DFT results

crystal  space group  theory  result  expt.
BeMoO4 (beryllium molybdate)  F-43m  r2SCAN  bulk modulus 86 GPa  -
L12 ZrIr3  Pm-3m  PBEsol  lattice constant a 3.933 Å; density 18.22 g/cm³; mean distance to the nearest neighbour 2.781 Å; shortest distance from Zr to its first shell of neighbours 2.781 Å; longest distance from Zr to its first shell of neighbours 2.781 Å  a = 3.94 Å (diffraction)